First-principles data

Task: estimate the DFT-r2SCAN result for F2 K1 (R-3m).
Answer: wavenumber of the lowest-lying optical phonon at the Brillouin zone centre (negative if imaginary) 61.62 cm^-1, orientationally averaged electronic relative permittivity ε$_{r}$,∞ 2.460 and directionally averaged long-wavelength refractive index 1.569

Q: What does DFT-r2SCAN give for Al2 O3 (R3m) (+2.4% biaxial strain in the (10-10) plane, other dimensions held)?
A: The calculated E$_{g}$^dir is 4.683 eV.
In the lab, unstrained Al2 O3 (R-3c) shows a band gap of 9.6 eV (XPS valence edge plus core-level electron energy loss onset).

Task: estimate the DFT-r2SCAN result for Rh1 V1 (Cmmm) (+0.8% uniaxial strain along [001]).
Answer: wavenumber of the lowest-lying optical phonon at the Brillouin zone centre (negative if imaginary) 141.9 cm^-1

Q: What does DFT-HSE06 give for Pd5 Se1 Zn1 (P4/mmm) (remark: doubtful: it includes the strain energy of another functional's geometry)?
A: The formation enthalpy is -0.49 eV/atom.

Task: estimate the DFT-HSE06 result for Mo4 Nb1 Ru1 (P3m1).
Answer: average DOS within approximately ±0.2 eV of the Fermi level 0.572 states/eV per atom

Task: estimate the BEEF-vdW result for Mo1 Te6 Ti1 Zr1 (R3) (remark: doubtful: the cell and its end members may not have kept one structure).
Answer: excess enthalpy over a mechanical mixture of R-3 Mo$_{2}$TiTe$_{6}$ and R-3 Zr$_{2}$TiTe$_{6}$ 20.14 meV/atom

Q: What does DFT-HSE06 give for Cd3 Hg2 S4 Se1 (R3m) (+3% biaxial strain in the (0001) plane, other dimensions held)?
A: The calculated energy gap is 0.70 eV.

Q: What does TPSS give for TaNi (P4/mmm)?
A: The calculated energy gap is 0.00 eV.

Q: What does DFT-HSE06 give for Ga5 P3 Sb2 (R3m)?
A: The calculated energy gap is 0.37 eV.

Q: What does PET-OMat-S (machine-learned potential) give for Ru4NiPd3Si4 (I-42m)?
A: The volume is 13.9 Å^3/atom.

Q: What does HISS give for Al3 Ga4 N1 P6 (R3m)?
A: The calculated E$_{g}$^dir is 1.678 eV.

Task: estimate the DFT-r2SCAN result for La1 Mo1 N2 (P4/mmm).
Answer: product of resistivity and electron mean free path in the ab plane 9.399 10⁻¹⁶ Ω m² and ρλ figure of merit for c-axis transport 28.24 10⁻¹⁶ Ω m²

Q: What does DFT-PBEsol give for Na2InGaSe4 (I-4)?
A: The wavenumber of the lowest-lying optical phonon at the Brillouin zone centre (negative if imaginary) is 47.85 cm^-1.

Q: What does DFT-r2SCAN give for wurtzite AlSb (-0.75% biaxial strain in the (0001) plane)?
A: The cell length a is 4.326 angstrom, the unit-cell edge length c is 7.208 angstrom, the volumetric mass density is 4.228 g cm⁻³, the avg. NN distance r$_{NN}$ is 2.662 angstrom, the distance from aluminum to the closest atom in its first coordination shell is 2.662 angstrom and the maximum first-shell Al–neighbour separation r$_{max}$ is 2.683 angstrom.
As measured, unstrained AlSb (sphalerite, F-43m) has a density of 4.218 g/cm³.

Task: estimate the DD-r2SCANH+SOC result for Cd3 S1 Te3 Zn1 (Pmm2).
Answer: calculated energy gap 1.41 eV

Q: What does mBJ give for Cd1 S3 Te1 Zn3 (Cm)?
A: The calculated E$_{g}$^dir is 1.571 eV.